Calculated properties

compound & symmetry & system & experimental value & functional & mean atomic volume [Å³/atom] \\
\hline
La$_{2}$Ni$_{8}$PtSi & Immm & - & - & SevenNet-0 (machine-learned potential) & 14.8 \\
delafossite silver indium oxide & R$\bar{3}$m & -0.8% biaxial strain in the (11-20) plane & unstrained AgInO2 (R-3m): volume = 14.63 Å³/atom (diffraction) & r²SCAN-L & 14.9 \\
Hf$_{3}$SiO$_{8}$ & Immm & - & - & optB88-vdW & 11.3 \\
LaIrCu & P$\bar{6}$m2 & - & - & BLYP & 22.6 \\
CaLaLuZn & I4/mmm & - & - & HSE06 & 32.0 \\
Sc$_{6}$NiPd$_{2}$Zn$_{3}$ & Cmmm & - & - & MACE-MPA-0 (machine-learned potential) & 18.0 \\
Cs$_{2}$KRbAu$_{2}$P$_{2}$ & Pm & - & - & r2SCAN & 32.6 \\
RbHCl$_{2}$ & I4/mcm & - & - & PBEsol & 25.6 \\